First-principles data

WCl3Br (space group C2/m), at 2 gigapascals | MACE-MPA-0+D3(BJ) (machine-learned potential) | volume per atom: 22.1 Å³/atom
Sc6MoO12 (space group R-3) | PET-OMAD-S (machine-learned potential) | volume per atom: 11.2 Å³/atom
ordered NbSe0.5S0.5 (space group Pmm2), ordered, space group Pmm2, 25% unlike pairs | PBEsol | volume per atom: 16.2 Å³/atom
W4AuGeC2 (space group P-6m2) | r2SCAN | volume per atom: 13.6 Å³/atom
Rh2Al3In3 (space group Pmc21), at 4 GPa | PET-OMat-S (machine-learned potential) | volume per atom: 18.0 Å³/atom
Y2Cu2In (space group P4/mbm) | HSE06 | volume per atom: 21.5 Å³/atom
HfWO5 (space group C2/m), Cm order with 86% unlike pairs | r2SCAN | volume per atom: 14.1 Å³/atom
Zn2MgWO6 (space group P2_1/c) | r2SCAN | volume per atom: 10.3 Å³/atom
Co4Cu (space group I4/m) | PBEsol | volume per atom: 10.7 Å³/atom
SrN (space group C2/m) | PBEsol | volume per atom: 20.8 Å³/atom
Ti2InN (space group R3m), (11-20) biaxial strain, ε = -4.5% | PET-OMAD-S (machine-learned potential) | volume per atom: 13.3 Å³/atom
Dy2Si2O7 (space group C2/m) | MS1 | volume per atom: 13.2 Å³/atom [experiment: Dy2Si2O7 (P-1): volume = 12.03 Å³/atom (293 K, diffraction)]
TiAl3Cu12 (space group Fmm2), -1% uniaxial strain along [100] | r2SCAN | volume per atom: 12.1 Å³/atom
ordered Ta0.75Nb0.25FeCoGa (space group P-43m) | PET-OMat-S (machine-learned potential) | volume per atom: 13.1 Å³/atom
CrVAl (space group I4mm) | r2SCAN | volume per atom: 13.2 Å³/atom
orthorhombic AgCNS (space group Pnnm) | r2SCAN | volume per atom: 20.0 Å³/atom [experiment: volume = 20.16 Å³/atom (diffraction)]
TiVCSi (space group P-3m1) | AM05 | volume per atom: 11.8 Å³/atom
Ta2Nb2CN3 (space group Cm) | r2SCAN | volume per atom: 10.8 Å³/atom
CdSn4Te5 (space group I4/mmm) | PET-MAD-S 1.6 (machine-learned potential) | volume per atom: 31.6 Å³/atom
Sc3Ir2Ag3 (space group P-62m) | LDA | volume per atom: 17.2 Å³/atom
RhCuIn3 (space group I4mm) | BEEF-vdW | volume per atom: 19.8 Å³/atom
CdMg5S5Se (space group P3m1) | vdW-DF3-opt2 | volume per atom: 23.7 Å³/atom
RuCo4Al5 (space group P4/mmm) | PET-OMat-S (machine-learned potential) | volume per atom: 12.0 Å³/atom
Ca2TaPt4Si3 (space group P-4m2) | r2SCAN | volume per atom: 18.0 Å³/atom
CH4P2Te (space group P2_12_12), at 0.5 gigapascals | rVV10 | volume per atom: 16.3 Å³/atom
ordered Sc2BiSe0.5S0.5 (space group I-4m2) | HSE06 | volume per atom: 23.0 Å³/atom
ordered InP0.25Sb0.75 (space group I222) | PBEsol | volume per atom: 25.1 Å³/atom
In4GaSb5 (space group I-4) | HISS | volume per atom: 33.1 Å³/atom
Sr2Pt4Si3 (space group I-4m2), (100) biaxial strain, ε = -3% | r2SCAN | volume per atom: 19.0 Å³/atom
Li14Mn2O9 (space group P-3), +3% biaxial strain in the (0001) plane | r2SCAN+rVV10 | volume per atom: 9.6 Å³/atom
Ga2Al2BAs5 (space group Cm), ordered, space group Cm, 58% unlike pairs | PBEsol (remark: doubtful: it relaxed to a cell whose proportions differ from the given one's by over 8%) | volume per atom: 20.9 Å³/atom
PbCd2SnSe4 (space group Pmmm) | SevenNet-l3i5 (machine-learned potential) | volume per atom: 26.3 Å³/atom